DFT results

r2SCAN+rVV10 run on Tl2PtI6 (P21/c) finished: formation energy per atom = -0.5 eV atom⁻¹
DD-r2SCANH run on BOCl (Pca21, No. 29) finished: computed band-gap energy = 9.5 eV
r2SCAN+D4 run on ZnAlSbI (P-3m1, No. 164) finished: volume = 32 Å^3/atom
r²SCAN run on Ag2CdIn2S5 (P21, No. 4) finished: ρ_calc = 4.80 g/cm^3, signed distance to the hull of all other phases (positive above) = 9 meV/atom, cohesive energy (E_coh) = 3.25 eV atom⁻¹
r2SCAN+rVV10, against HSE06's band edges run on cubic thallium monoiodide, Te_I finished: defect donor level below the conduction band edge = 1.38 eV, dopant's acceptor transition level relative to the VBM = 0.83 eV, ionization energy of the deepest defect level, measured from the nearer band edge = 0.83 eV
GGA-PBE run on (111) LuIr3 surface (Pm-3m, No. 221) finished: surface energy γ = 1.8 J/m^2
r²SCAN run on TaP2 (C2/m) finished: formation energy per atom = -0.7 eV atom⁻¹
r2SCAN+rVV10 run on (111) L12 Zr3Al surface finished: surface energy γ = 2.0 J/m^2
r²SCAN run on LaCuBC (P4/nmm, No. 129) finished: volume = 14 Å^3/atom
r²SCAN run on potassium tetrasilicate (C2, No. 5) finished: volume = 16 Å^3/atom [experimental value: K2Si4O9 (P63/m): volume 12.00 Å³/atom (diffraction)]
r2SCAN run on GaAs doped to 10^20.25 cm⁻³ with zinc, grown at 1000 °C in 10^−1 bar of hydrogen with the anion chemical potential a fraction 1 of the way from the anion-poor to the anion-rich limit, and subsequently annealed at 475 °C finished: base-10 logarithm of the hole concentration per cm³ = 20.23, acceptor ionization energy = 0.0222 eV, log₁₀ of the concentration of compensating charges in cm⁻³ = 18.79, dopant supersaturation = -0.137 eV
PBEsol run on Si: silicon with 3 B, 1 N and 1 H added, and 3 Si removed, in charge state −2, structure 17067d finished: energy referenced to the starting point = -0.80 eV
r2SCAN, with faces that PET-OMat relaxed and DFT didn't run on delafossite silver aluminium oxide (R-3m, No. 166) finished: nanoparticle formation energy at a size of 5 nm, from slabs relaxed only with a machine-learned interatomic potential = -2.097 eV atom⁻¹
HSE06+D3 run on Sn2Sb2O3F12 (R-3c, No. 167) finished: magnetization M = 0.0 μB/atom
HSE run on LaAgO2 (R-3m, No. 166) finished: computed band-gap energy = 4.2 eV
r²SCAN run on YCuSe2 (P3m1, No. 156) finished: formation energy per atom = -1.4 eV atom⁻¹